* trigonal magnesium bromide (space group P-3m1, No. 164): r2SCAN-L theoretical band gap 5.0 eV; vs observed: band gap = 8.2 eV
* rock-salt tantalum carbide: BLYP formation energy -0.5 eV per atom; vs observed: formation enthalpy = -150.7 kJ/mol (fcc, 298 K)
* B27 titanium monosilicide: r2SCAN lattice constant a 6.520 Å, lattice constant c 4.997 Å; vs observed: a = 6.55, b = 3.64, c = 4.99 Å (published cell of synthetic TiSi, on the paper's own axes)
* orthorhombic cesium tetrachloromercurate (space group Pnma, No. 62): rev-vdW-DF2 formation energy -1.6 eV per atom